Calculated properties

HISS gives V₆MnCo (Cmmm) (at 10 GPa) a calculated electronic band gap of 0.0 eV.
As measured, PbO (P4/nmm) has a band gap of 1.94 eV (300 K, optical absorption). HSE06@PBE gives lead monoxide (PbO) (P4/nmm) a calculated electronic band gap of 2.5 eV.
HSEsol predicts that C₁₀H₈Cl₂CuI₂N₂ (P1̄) (+1.5% uniaxial strain along [100], other dimensions held) has a calculated electronic band gap of 2.9 eV.
PBEsol gives Ga₄SbN₃ (P6₃mc) a calculated electronic band gap of 0.0 eV.
GW (G0W0@r2SCAN) predicts that V2MoO8 (Cmm2) (+1.5% uniaxial strain along [100], other dimensions held) has a calculated electronic band gap of 2.0 eV.
HSE06 gives Ge₂SiN₄ (I4̄2d) a calculated electronic band gap of 4.3 eV.
LDA predicts that Sb₃Te₂S₂ (C2/m) has a calculated electronic band gap of 0.0 eV.
r2SCAN gives ZrPt₅Ag₂ (I4/mmm) (on the lattice of ZrPt5Cu2) a calculated electronic band gap of 0.0 eV.
DSH predicts that K2NiF4-type C2S (at 4 GPa) has a calculated electronic band gap of 7.8 eV.
HSE06 gives Pt₂FeNi₂Si₂ (C2/m) (spins up-up-down) a calculated electronic band gap of 0.0 eV.
MGGAC gives Si₃NbO₈ (Cmmm) a calculated electronic band gap of 0.0 eV.
r2SCAN gives MnFePtNi₅ (P4/mmm) a calculated electronic band gap of 0.0 eV.